PBEsol+SOC gives NpNi2Ge2 (I4/mmm) a magnetic moment of 0.00 μB per atom.

r2SCAN gives Ti₃NiS₆ (R3̄) (-0.8% biaxial strain in the (0001) plane) a lattice constant a of 5.836 angstrom, a lattice parameter c of 17.00 angstrom, a calculated density of 3.921 g/cm3, a mean nearest-neighbor separation of 2.381 angstrom, a minimum first-shell coordination distance d_min of S of 2.368 angstrom and a largest S–ligand distance in the first coordination shell of 2.448 angstrom. Measurements on unstrained Ti3NiS6 (R-3) find a = 5.88, c = 16.98 Å (diffraction).

PBEsol gives Ga₂Al₈P₄Sb₅As (C2) a hole effective mass (harmonic mean over directions) of 0.200 m0.

PBEsol predicts that NbMo₆ (R3̄m) has an atomic volume of 15.6 Å³/atom.

SCAN gives Bi₂VAsO₈ (I4̄) an absorption edge at α = 10 μm⁻¹ of 2.870 eV, a power reflection coefficient at 589 nm of 20.61 %, a real refractive index (589 nm) of 2.663, an extinction coefficient at 589 nm of 0.000, a real refractive index (193 nm) of 2.474 and an extinction coefficient at 193 nm of 1.532.

HSE06 predicts that CdGa₂ (I4/mmm) (on the lattice of InGa2) (remark: doubtful: it relaxed to a cell whose proportions differ from the given one's by over 8%) has a calculated band gap of 0.00 eV.

PBEsol gives Cd2PbSe2Te (P3m1) an electron effective mass of 0.17 m0.

HSE06 gives Cu₂SnTe₃ (Cmc2₁) (remark: doubtful) a calculated direct gap E_g,dir of 0.481 eV.

HSE06 gives NiPtBi₃ (P2₁/m) (at 6 GPa) an atomic volume of 21.5 Å³/atom.

r2SCAN predicts that LiCa2AgCl6 (R3) (at 1.5 GPa) has an electron effective mass of 0.53 m0.

r2SCAN+D3(BJ) predicts that SiBr₃At (Pmn2₁) has a hole effective mass (harmonic mean over directions) of 1.428 m0.

HSE06 predicts that Sn3GeO8 (Immm) has a calculated direct gap E_g,dir of 2.825 eV.

SevenNet-0 (machine-learned potential) predicts that Ag2Ge4O9 (Pca21) has a lowest zone-centre optic mode frequency (negative when imaginary) of 15.86 cm-1.

r2SCAN gives Ba₂ZrTaO₆ (Fm3̄m) an isotropic Poisson ratio (VRH) of 0.272, a speed of sound (longitudinal, polycrystalline) of 6.381 km/s, an isotropic aggregate V_S of 3.574 km/s and a θ_D^el of 488.1 K.

SevenNet-0 (machine-learned potential) predicts that PdCuPSeS (Cmc2₁) (remark: doubtful: it relaxed to a cell whose proportions differ from the given one's by over 8%) has a VRH shear modulus G of 14.95 GPa, an E_VRH of 41.55 GPa, an isotropic Poisson ratio (VRH) of 0.390, a speed of sound (longitudinal, polycrystalline) of 3.857 km/s, an isotropic aggregate V_S of 1.639 km/s and a θ_D^el of 208.1 K.

r2SCAN predicts that Ir₅Pd (P4/mmm) has a compression modulus of 333 GPa.

LAK gives MgSe (R-3m) a hole effective mass (harmonic mean over directions) of 0.940 m0.

r2SCAN predicts that Ba₂MnZn₂As₂O₂ (I4/mmm) (no spin) has a density of states N(E) averaged over approximately E_F ± 0.4 eV of 0.529 states/eV per atom.

PBEsol predicts that HfPo (F4̄3m) has a formation enthalpy of 0.73 eV atom⁻¹.

PET-OMat-S (machine-learned potential) gives Ta₃P₄ (Immm) a lowest zone-centre optic mode frequency (negative when imaginary) of 71.42 cm-1.

PBEsol gives GaAl5P6 (P31m) (+1% uniaxial strain along [11-20], other dimensions held) a mean nearest-neighbor separation of 2.371 angstrom, a minimum first-shell coordination distance d_min of Ga of 2.367 angstrom and a largest Ga–ligand distance in the first coordination shell of 2.372 angstrom.

rev-vdW-DF2 predicts that As₈S₉ (R3̄m) has an atomic volume of 20.6 Å³/atom. In experiments on As8S9 (P2/c), the volume is 24.85 Å³/atom (diffraction).

PBEsol+D3(BJ) predicts that ZnGaAlS4 (I-4) (-2.4% biaxial strain in the (001) plane) (remark: doubtful) has a hole effective mass (harmonic mean over directions) of 0.551 m0.

MACE-MPA-0 (machine-learned potential) gives AgPtAu6 (I4/mmm) (on the lattice of MgPtAu6) a VRH shear modulus G of 27.20 GPa, an E_VRH of 76.73 GPa, a stiffness matrix element C11 of 167.3 GPa, a stiffness matrix element C12 of 137.0 GPa, a stiffness matrix element C13 of 128.8 GPa and a stiffness matrix element C33 of 163.3 GPa.